Simulation summary

| Crystal | Symmetry | Method | Remark | Mean atomic volume [Å^3/atom] | experimental value |
|---|---|---|---|---|---|
| ordered AgSn0.5Ge0.5SiP3 | P1, #1 | optPBE-vdW | - | 21.8 | - |
| SnTiZr | I4/mmm, #139 | r²SCAN | - | 21.1 | - |
| Al2S2Se2Sr | Cccm, #66 | WC | - | 24.5 | - |
| BiSSbSeTe | Pm, #6 | PET-OMat-S+D3(BJ) (machine-learned potential) | - | 28.6 | - |
| Au4Pd3Y | I4/mmm, #139 | MACE-MPA-0 (machine-learned potential) | - | 17.9 | - |
| Mg2Zn2SSe3 | Cm | SevenNet-0 (machine-learned potential) | - | 24.3 | - |
| Br2In | Pnna, #52 | r²SCAN | - | 36.4 | - |
| Hf2SeTe3 | P-3m1 | r2SCAN+D3(BJ) | - | 29.5 | - |
| Ge2La2OY2 | I4/mmm, #139 | PBEsol | - | 23.6 | - |
| BeI3Rb | C2/m, #12 | PET-OMAD-S (machine-learned potential) | - | 37.5 | - |
| HfMg2Sc3 | P4/mmm, #123 | SOGGA | - | 22.7 | - |
| Y3RhPd2InSn2 | Amm2 | SevenNet-0 (machine-learned potential) | doubtful: it relaxed to a cell whose proportions differ from the given one's by over 8% | 22.0 | - |
| ordered Ta0.75Nb0.25CoP | Pm, #6 | SOGGA11 | - | 13.2 | - |
| Pd4Pt4Si | Cm, #8 | SOGGA | - | 14.3 | - |
| Pb3SeTe2 | Immm, #71 | PBEsol | - | 31.7 | - |
| Al6IrSi2 | P-62m, #189 | PET-OMat-S (machine-learned potential) | - | 16.2 | - |
| LaY2ScIn4 | R-3m | r²SCAN | - | 26.7 | - |
| AlAu4MgPd6 | Amm2, #38 | PET-OMat-S (machine-learned potential) | - | 16.1 | - |
| Ag4AuBi2Sn | P-4m2, #115 | r²SCAN | - | 21.7 | - |
| Co2Ge2Ru4Si | Amm2, #38 | r2SCAN+rVV10 | - | 13.1 | - |
| Au4Cd4InSn3 | P-43m, #215 | r²SCAN | - | 23.4 | - |
| Al2GaInNP3 | Cm, #8 | MACE-MPA-0 (machine-learned potential) | - | 19.5 | - |
| WC-type ZrSe | P-6m2 | PET-OMAD-S (machine-learned potential) | - | 19.4 | - |
| half-Heusler TiRhSb | F-43m | r²SCAN | - | 19.0 | - |
| AlGe3W2 | Amm2, #38 | PET-OMAD-S (machine-learned potential) | - | 14.9 | - |
| NiRhTa5V | Pmm2, #25 | PBEsol | - | 15.8 | - |
| LiLuSe2 | R-3m, #166 | HSE06 | - | 22.2 | - |
| Sc5PdNi4 | P4/mmm | SevenNet-0 (machine-learned potential) | - | 16.3 | - |
| Ca3Ga3Ni2 | C2/m, #12 | r2SCAN+rVV10 | - | 20.6 | - |
| Cs2TcBr6 | Fm-3m | PBEsol | - | 32.0 | - |
| BiLiSr | P4/nmm, #129 | HSE06 | - | 29.3 | - |
| double perovskite AgAuCl6Cs2 | I4/mmm, #139 | optB88-vdW | - | 27.9 | volume 29.98 Å³/atom (diffraction) |